Calculated properties

At the r2SCAN meta-GGA level, Ni5B3 [I4/mcm] shows a G-modulus of 97.8 GPa, a Young's modulus of 262 GPa, a Poisson's coefficient ν of 0.34, a mass density of 8.02 g/cm^3, a bulk modulus of 271 GPa and an elastic anisotropy index Aᵁ of 0.20. At the r2SCAN meta-GGA level, Sr2SnIrO6 [P2_1/c, no. 14] shows a G-modulus of 70.4 GPa, a Young's modulus of 186 GPa, a Poisson's coefficient ν of 0.32, a mass density of 7.54 g/cm^3, a bulk modulus of 173 GPa and an elastic anisotropy index Aᵁ of 0.18. At the r2SCAN meta-GGA level, TiFeNiAl [F-43m] shows a G-modulus of 99.3 GPa, a Young's modulus of 248 GPa, a Poisson's coefficient ν of 0.25, a mass density of 6.29 g/cm^3, a bulk modulus of 166 GPa and an elastic anisotropy index Aᵁ of 0.25. At the r2SCAN meta-GGA level, BaCa2Au2 [Cmc2_1, no. 36] shows a G-modulus of 10.5 GPa, a Young's modulus of 28.2 GPa, a Poisson's coefficient ν of 0.34, a mass density of 6.41 g/cm^3, a bulk modulus of 28.7 GPa and an elastic anisotropy index Aᵁ of 0.75. According to r2SCAN meta-GGA, BaCu2Al5 [Immm, no. 71] has a G-modulus of 60.2 GPa, a Young's modulus of 143 GPa, a Poisson's coefficient ν of 0.19, a mass density of 4.43 g/cm^3, a bulk modulus of 75.1 GPa and an elastic anisotropy index Aᵁ of 0.09. According to r2SCAN meta-GGA, DyPd2In [Fm-3m] has a G-modulus of 35.0 GPa, a Young's modulus of 95.5 GPa, a Poisson's coefficient ν of 0.36, a mass density of 10.7 g/cm^3, a bulk modulus of 116 GPa and an elastic anisotropy index Aᵁ of 0.20. According to r2SCAN meta-GGA, Sr2RhAg [P2_1/m, no. 11] has a G-modulus of 18.6 GPa, a Young's modulus of 48.0 GPa, a Poisson's coefficient ν of 0.29, a mass density of 5.72 g/cm^3, a bulk modulus of 38.1 GPa and an elastic anisotropy index Aᵁ of 0.31. At the r²SCAN+rVV10 level, Mg3Hg2Se5 [I-4m2, no. 119] shows a G-modulus of 15.0 GPa, a Young's modulus of 41.0 GPa, a Poisson's coefficient ν of 0.37, a mass density of 5.31 g/cm^3, a bulk modulus of 51.5 GPa and an elastic anisotropy index Aᵁ of 1.3. At the r2SCAN meta-GGA level, HoPd2Si [Pnma, no. 62] shows a G-modulus of 53.7 GPa, a Young's modulus of 143 GPa, a Poisson's coefficient ν of 0.33, a mass density of 9.75 g/cm^3, a bulk modulus of 139 GPa and an elastic anisotropy index Aᵁ of 0.17. According to r2SCAN meta-GGA, Ti3Fe4Zn [P4/mmm, no. 123] has a G-modulus of 55.9 GPa, a Young's modulus of 145 GPa, a Poisson's coefficient ν of 0.30, a mass density of 6.66 g/cm^3, a bulk modulus of 120 GPa and an elastic anisotropy index Aᵁ of 0.23. At the r2SCAN meta-GGA level, Fe5Ga3Ge2 [Cmcm, no. 63] shows a G-modulus of 68.9 GPa, a Young's modulus of 174 GPa, a Poisson's coefficient ν of 0.26, a mass density of 7.64 g/cm^3, a bulk modulus of 123 GPa and an elastic anisotropy index Aᵁ of 0.17. According to r2SCAN meta-GGA, Sc2MgIn [Fm-3m, no. 225] has a G-modulus of 29.6 GPa, a Young's modulus of 77.1 GPa, a Poisson's coefficient ν of 0.30, a mass density of 4.25 g/cm^3, a bulk modulus of 64.6 GPa and an elastic anisotropy index Aᵁ of 9.7. At the r2SCAN meta-GGA level, Pr2Cu2O5 [Pbam, no. 55] shows a G-modulus of 60.3 GPa, a Young's modulus of 158 GPa, a Poisson's coefficient ν of 0.31, a mass density of 7.41 g/cm^3, a bulk modulus of 135 GPa and an elastic anisotropy index Aᵁ of 1.5. At the r2SCAN meta-GGA level, Mg3NbPt12 [P4/mmm] shows a G-modulus of 94.9 GPa, a Young's modulus of 249 GPa, a Poisson's coefficient ν of 0.31, a mass density of 17 g/cm^3, a bulk modulus of 219 GPa and an elastic anisotropy index Aᵁ of 0.37. At the r2SCAN meta-GGA level, Ti2CN [R-3m, no. 166] shows a G-modulus of 208 GPa, a Young's modulus of 501 GPa, a Poisson's coefficient ν of 0.20, a mass density of 5.16 g/cm^3, a bulk modulus of 281 GPa and an elastic anisotropy index Aᵁ of 0.00. Measurements on Ti2CN (alloy, Fm-3m) find a Young's modulus of 430 GPa (sound velocity) and a Poisson's ratio of 0.17 (sound velocity). According to r²SCAN+rVV10, C12H14N4S2 [P-1, no. 2] has a G-modulus of 5.4 GPa, a Young's modulus of 14.1 GPa, a Poisson's coefficient ν of 0.30, a mass density of 1.46 g/cm^3, a bulk modulus of 10.9 GPa and an elastic anisotropy index Aᵁ of 3.8. At the r²SCAN+U level, NiGa2GeO6 [C2/c] shows a G-modulus of 82.1 GPa, a Young's modulus of 215 GPa, a Poisson's coefficient ν of 0.31, a mass density of 5.87 g/cm^3, a bulk modulus of 190 GPa and an elastic anisotropy index Aᵁ of 0.67. At the r2SCAN meta-GGA level, Mg2Ir3Zn3 [Amm2] shows a G-modulus of 62.2 GPa, a Young's modulus of 165 GPa, a Poisson's coefficient ν of 0.32, a mass density of 11.5 g/cm^3, a bulk modulus of 155 GPa and an elastic anisotropy index Aᵁ of 0.20. According to r²SCAN+U, MnVF4 [Cmmm, no. 65] has a G-modulus of 30.3 GPa, a Young's modulus of 82.5 GPa, a Poisson's coefficient ν of 0.36, a mass density of 3.91 g/cm^3, a bulk modulus of 97.8 GPa and an elastic anisotropy index Aᵁ of 3.6. At the r2SCAN meta-GGA level, Ti3SiN [Cmcm] shows a G-modulus of 120 GPa, a Young's modulus of 296 GPa, a Poisson's coefficient ν of 0.24, a mass density of 4.74 g/cm^3, a bulk modulus of 187 GPa and an elastic anisotropy index Aᵁ of 0.54. At the r2SCAN meta-GGA level, Zr3Pd4As4 [Pm] shows a G-modulus of 56.4 GPa, a Young's modulus of 148 GPa, a Poisson's coefficient ν of 0.32, a mass density of 8.27 g/cm^3, a bulk modulus of 132 GPa and an elastic anisotropy index Aᵁ of 0.20. According to r²SCAN+rVV10, Ba2Sr2Pt [C2/m, no. 12] has a G-modulus of 5.9 GPa, a Young's modulus of 15.3 GPa, a Poisson's coefficient ν of 0.31, a mass density of 4.35 g/cm^3, a bulk modulus of 13.2 GPa and an elastic anisotropy index Aᵁ of 4.3. At the r²SCAN+rVV10 level, Ba3BiN [Pm-3m] shows a G-modulus of 29.8 GPa, a Young's modulus of 72.0 GPa, a Poisson's coefficient ν of 0.21, a mass density of 6.30 g/cm^3, a bulk modulus of 41.2 GPa and an elastic anisotropy index Aᵁ of 0.04. According to r2SCAN meta-GGA, AuZnGa [F-43m, no. 216] has a G-modulus of 11.8 GPa, a Young's modulus of 34.0 GPa, a Poisson's coefficient ν of 0.44, a mass density of 10 g/cm^3, a bulk modulus of 98.0 GPa and an elastic anisotropy index Aᵁ of 1.2. According to r2SCAN meta-GGA, hexagonal RbMgF3 [P63/mmc] has a G-modulus of 39.7 GPa, a Young's modulus of 99.1 GPa, a Poisson's coefficient ν of 0.25, a mass density of 3.98 g/cm^3, a bulk modulus of 65.1 GPa and an elastic anisotropy index Aᵁ of 0.03. According to r2SCAN meta-GGA, CrMnIr6 [P-6m2, no. 187] has a G-modulus of 155 GPa, a Young's modulus of 395 GPa, a Poisson's coefficient ν of 0.28, a mass density of 19 g/cm^3, a bulk modulus of 293 GPa and an elastic anisotropy index Aᵁ of 0.28. At the r2SCAN meta-GGA level, TiNb [P2_1/m, no. 11] shows a G-modulus of 28.2 GPa, a Young's modulus of 78.8 GPa, a Poisson's coefficient ν of 0.40, a mass density of 6.65 g/cm^3, a bulk modulus of 125 GPa and an elastic anisotropy index Aᵁ of 0.26. In the lab, Ti0.5Nb0.5 (alloy, β, Im-3m) shows a Young's modulus of 85 GPa (polycrystal, annealed 800 C, water quenched). At the r2SCAN meta-GGA level, Ti2Si [I4/mcm, no. 140] shows a G-modulus of 109 GPa, a Young's modulus of 263 GPa, a Poisson's coefficient ν of 0.21, a mass density of 4.44 g/cm^3, a bulk modulus of 149 GPa and an elastic anisotropy index Aᵁ of 0.21. According to r2SCAN meta-GGA, MgInGaS4 [I-4, no. 82] has a G-modulus of 20.7 GPa, a Young's modulus of 52.6 GPa, a Poisson's coefficient ν of 0.27, a mass density of 3.39 g/cm^3, a bulk modulus of 38.6 GPa and an elastic anisotropy index Aᵁ of 1.3. At the r2SCAN meta-GGA level, Nb2RuIr3 [Cmmm, no. 65] shows a G-modulus of 150 GPa, a Young's modulus of 386 GPa, a Poisson's coefficient ν of 0.29, a mass density of 15.8 g/cm^3, a bulk modulus of 302 GPa and an elastic anisotropy index Aᵁ of 0.51. At the r²SCAN+rVV10 level, PdRhTe4 [P2/m, no. 10] shows a G-modulus of 28.5 GPa, a Young's modulus of 73.9 GPa, a Poisson's coefficient ν of 0.30, a mass density of 8.19 g/cm^3, a bulk modulus of 56.3 GPa and an elastic anisotropy index Aᵁ of 0.90. At the r²SCAN+rVV10 level, CsBaPS4 [Pnma] shows a G-modulus of 12.6 GPa, a Young's modulus of 32.5 GPa, a Poisson's coefficient ν of 0.29, a mass density of 3.59 g/cm^3, a bulk modulus of 25.9 GPa and an elastic anisotropy index Aᵁ of 0.88.